Computed values

PET-OMAD-S (machine-learned potential) gives the titanium cobalt aluminum nitride Ti$_{4}$CoAlN$_{2}$ in P$\bar{6}$m2, #187 (under uniaxial strain of -3% in the [0001] direction) a volume of 11.9 Å^3/atom. PBEsol predicts that Y2In2AlN5 in R-3m (+3% biaxial strain in the (0001) plane) has a volume of 12.9 Å^3/atom. PET-MAD-S 1.6 (machine-learned potential) predicts that the Ti-Cu compound TiCu in P4/nmm, #129 ((001) in-plane biaxial strain of -4.5%) has a volume of 13.7 Å^3/atom. Experimentally, unstrained TiCu (P4/nmm) has a volume of 14.22 Å³/atom (diffraction). PBE gives the potassium rubidium cadmium oxide KRbCd$_{2}$O$_{3}$ in R$\bar{3}$m, #166 (3 GPa) a volume of 23.7 Å^3/atom. PBE gives the cadmium zinc tin antimonide CdZnSn$_{2}$Sb$_{4}$ in I$\bar{4}$, #82 (under uniaxial strain of -2% in the [100] direction) a volume of 34.2 Å^3/atom. PET-MAD-S 1.6 (machine-learned potential) predicts that the tantalum vanadium silicide TaVSi$_{4}$ in P2, #3 has a volume of 13.4 Å^3/atom. SevenNet-l3i5 (machine-learned potential) gives the barium manganese antimonide BaMnSb$_{2}$ in I4/mmm, #139 (remark: not the ground state) a volume of 31.0 Å^3/atom. Experimentally, it has a volume of 31.22 Å³/atom (diffraction). PBEsol predicts that the scandium indium aluminum nitride Sc$_{2}$In$_{2}$Al$_{3}$N$_{7}$ in R3m, #160 ((0001) in-plane biaxial strain of -1%) has a volume of 10.2 Å^3/atom.